{"formula": "alpha-germanium monoselenide", "xc": "GW (G₀W₀@PBE)", "calculated bandgap energy [eV]": 0.9, "observed": "band gap 1.0 eV (single crystal, optical absorption)"}
{"formula": "FeB-type hafnium monosilicide", "case": "-1% uniaxial strain parallel to [100]", "xc": "GGA-PBE", "volume [Å^3/atom]": 17, "observed": "unstrained HfSi (Pnma): volume 16.97 Å³/atom (diffraction)"}
{"formula": "ordered Ge0.75Si0.25O2", "sg": "C2/m", "xc": "GLLB-SC", "electron effective mass m* [m_e]": 0.34}
{"formula": "ordered Cd0.5Hg0.5Te", "sg": "P3m1", "xc": "HSE", "calculated bandgap energy [eV]": 0.4}